First-principles data

W$_7$Ta [Pm$\bar{3}$] by PET-OMAD-S (machine-learned potential) => speed of sound (longitudinal, polycrystalline) 4.881 km/s, isotropic aggregate V$_S$ 2.542 km/s, Debye temperature derived from elastic moduli 334.8 K
ScInN2 [R3m], at 2.5 GPa by r²SCAN+rVV10 => volume per atom 14.7 Å³/atom
MgCd$_2$Te$_3$ [I$\bar{4}$m2] by PET-OMAD-S (machine-learned potential) (remark: without LO-TO splitting) => ω$_{max}$(Γ) 257 cm⁻¹
rock-salt PbTe by DFT (LDA) => theoretical band gap 0.53 eV [experimental value: band gap 0.3 eV (approximate)]
YNiSb [F$\bar{4}$3m] by DFT (PBEsol) => ρ 7.252 g/cm³, average nearest-neighbor distance 2.716 Å, lattice parameter a 6.272 Å, Y-site bond length averaged over the 4 nearest neighbours 2.716 Å [experimental value: a = 6.312 Å (diffraction)]
2H-SiC [P63mc], +3% biaxial strain in the (0001) plane, other dimensions held by DFT (PBE) => strain energy per atom 31.50 meV/atom, mean in-plane normal stress in the tension-positive convention 15.57 GPa
Heusler LiNi$_2$Sn by DFT (r2SCAN) => density of states within about 0.2 eV of the Fermi energy 0.601 states/eV per atom, mean carrier speed at the Fermi energy 5.415 10⁵ m/s, Hill shear modulus 28.64 GPa, Young's modulus E in the Hill approximation 79.78 GPa, stiffness matrix element C11 128.8 GPa, stiffness matrix element C12 122.1 GPa
hcp Zn by DFT (PBEsol) (remark: doubtful: the average over energy may be far from the value at the Fermi level itself, and can even change the other way) => density of states within about 0.2 eV of the Fermi energy 0.203 states/eV per atom
rock-salt RbCl [Fm$\bar{3}$m] by GLLB-SC => theoretical band gap 9.76 eV [experimental value: band gap 8.2 eV (rocksalt, 80 K, direct, Γ15(3/2)-Γ1 interband threshold, optical absorption)]
AlIn2N2P [I-4m2] by SevenNet-0 (machine-learned potential) (remark: doubtful: it relaxed to a cell whose proportions differ from the given one's by over 8%) => stiffness matrix element C44 4.22 GPa, Poisson's ratio (Voigt–Reuss–Hill average) 0.428, empirical Vickers hardness estimate 2.208 GPa
Ti$_2$RuCu [P4/mmm] by DFT (PBEsol) => bulk modulus B 182 GPa
ordered Cd$_{0.5}$Zn$_{0.5}$O [I4$_1$/amd], on the lattice of MgZnO2 by WC => theoretical direct band gap 2.703 eV
HfWN$_2$ [P$\bar{6}$m2] by DFT (PBEsol) => volume per atom 10.8 Å³/atom
NbTiCN [P3m1], on the lattice of NbWCN by DFT (r2SCAN) (remark: doubtful) => room-temperature resistivity 93.2 μΩ-cm
TaW [P4/nmm] by DFT (PBEsol) => phonon-limited in-plane resistivity ρ$_{ab}$ at 300 K 4.945 μΩ-cm, e-ph resistivity at 300 K (I ∥ c) 5.527 μΩ-cm, total EPC strength λ 0.278, electronic MFP λ$_e$ (T = 300 K) 14.89 nm
dolomite CaMgC2O6 [R-3] by DFT (PBEsol) => volume per atom 10.6 Å³/atom [experimental value: volume 10.67 Å³/atom (diffraction)]